Simulation summary

Calculations on CdAt2 in I-42d with PBEsol+SOC (remark: doubtful: it includes the strain energy of another functional's geometry) yield an enthalpy of formation of -0.3 eV atom⁻¹. Calculations on Sr2Pd2Ag in Immm (+0.75% shear strain between [010] and [100]) with TM yield an average DOS within approximately ±0.2 eV of the Fermi level of 0.345 states/eV per atom, an E_strain of 0.173 meV/atom and a σ_shear of 0.300 GPa. Calculations on Pd3Mn in R-3m with PBEsol yield a mean atomic volume of 14 Å³ per atom. As measured, Pd3Mn (I4/mmm) has a volume of 14.83 Å³/atom (diffraction). With PET-OMat-S (machine-learned potential), we obtain for In6P3AsSb2 in P3m1 a mean atomic volume of 30 Å³ per atom. Calculations on ScHf5 in P-62m with AM05 yield an average DOS within approximately ±0.4 eV of the Fermi level of 0.878 states/eV per atom. With r2SCAN+D3(BJ)-ATM+SOC, we obtain for CdAg2GeTe4 in I-42m a mean atomic volume of 32 Å³ per atom. Calculations on CoNaF6 in R-3 with SCAN+rVV10 (remark: doubtful: it includes the strain energy of another functional's geometry) yield an enthalpy of formation of -2.0 eV atom⁻¹. With TM, we obtain for CsCl-type RuSi in Pm-3m (sheared by +2.25% between the [110] and [001] axes) an average DOS within approximately ±0.2 eV of the Fermi level of 0.111 states/eV per atom, an E_strain of 1.817 meV/atom and a σ_shear of 2.173 GPa. With AM05, we obtain for Co2ZrLaSi2 in P-3m1 (-3% biaxial strain parallel to (0001)) a theoretical band gap of 0.0 eV. Calculations on InGa2BSb4 in Pm (+3% biaxial strain in the (001) plane, other dimensions held) with MACE-MPA-0 (machine-learned potential) yield a lowest Γ-point phonon frequency excluding acoustic modes (imaginary reported as negative) of 42.06 1/cm. With PET-OMat-S (machine-learned potential), we obtain for CdGeP2 chalcopyrite a lowest Γ-point phonon frequency excluding acoustic modes (imaginary reported as negative) of 62.31 1/cm. With r2SCAN+D3(BJ), we obtain for Al4SeS3 in Cm a lowest Γ-point phonon frequency excluding acoustic modes (imaginary reported as negative) of 75.23 1/cm.